DFT-LDA run on LaSc2Al3 [P4/mmm] finished: volume = 20.6 Å^3/atom
DFT (PBEsol) run on Au2GeS3 [Cc] finished: volume = 21.6 Å^3/atom
HSE06+D3(BJ) run on TaS2 [R-3m], -0.8% uniaxial strain parallel to [1-100] finished: volume = 18.3 Å^3/atom; vs measured: unstrained TaS2 (Fmm2): volume 35.06 Å³/atom (diffraction)
DFT (PBEsol) run on YPtAu2 [I4/mmm] finished: volume = 18.2 Å^3/atom